Calculated properties

Q: What does PBE+U give for TiYAl2O6 in Imm2?
A: The calculated electronic band gap is 2.32 eV.

Q: What does optB86b-vdW give for Nb6PbGe in P-6m2 (on the lattice of V6PbGe)?
A: The calculated electronic band gap is 0.00 eV.

Task: estimate the revTPSS result for LuIn2Al in P4/mmm, no. 123.
Answer: calculated electronic band gap 0.00 eV

In experiments on unstrained WSe2 (layer-type, P63/mmc), the band gap is 1.2 eV.
Q: What does LAK give for 2H-tungsten diselenide in P63/mmc, no. 194 (+3% uniaxial strain along [11-20], other dimensions held)?
A: The calculated electronic band gap is 1.06 eV.

Task: estimate the PBE0@PBE result for ordered Sn0.25Ge0.25Si0.5O2 in Pm, no. 6 (+2.4% uniaxial strain along [001], other dimensions held).
Answer: calculated electronic band gap 4.74 eV

Q: What does PBE give for Cs4BaBr6 in R-3c, no. 167 (+2.4% uniaxial strain along [11-20])?
A: The calculated electronic band gap is 4.25 eV.

Task: estimate the PBEsol result for ordered Zr0.25Ti0.75O2 in Cm, no. 8 (+1.5% biaxial strain in the (010) plane).
Answer: calculated electronic band gap 2.38 eV

Q: What does optB88-vdW give for L12 NbZn3 in Pm-3m?
A: The calculated electronic band gap is 0.00 eV.

Q: What does LDA give for ordered Ge0.5Si0.5P in P3m1, no. 156 (at 2 GPa)?
A: The calculated electronic band gap is 0.54 eV.

Q: What does PBEsol+D3 give for Mg2CdSnO4 in Pm (at 2 GPa) (remark: doubtful: it relaxed to a cell whose proportions differ from the given one's by over 8%)?
A: The calculated electronic band gap is 0.49 eV.

Task: estimate the HSE06 result for Cs2VPbBr6 in Fm-3m, no. 225.
Answer: calculated electronic band gap 3.08 eV

Task: estimate the PBEsol result for Zn3SSe2 in P3m1 (+0.5% uniaxial strain along [1-100]).
Answer: calculated electronic band gap 1.30 eV

Measurements on Ba2BiTaO6 (R-3) find a band gap of 3.2 eV (film, 40 nm, optical absorption).
Q: What does LDA give for Ba2BiTaO6 in Pmm2, no. 25?
A: The calculated electronic band gap is 1.69 eV.

Task: estimate the vdW-DF-cx result for TaMnRuAl in F-43m, no. 216 (-0.5% biaxial strain in the (001) plane).
Answer: calculated electronic band gap 0.00 eV

Task: estimate the revTPSS result for brucite MgH2O2 in P-3m1, no. 164.
Answer: calculated electronic band gap 4.76 eV

Q: What does GLLB-SC give for AlInGa2S6 in R3 (+1.8% shear strain between [0001] and [1-100])?
A: The calculated electronic band gap is 2.11 eV.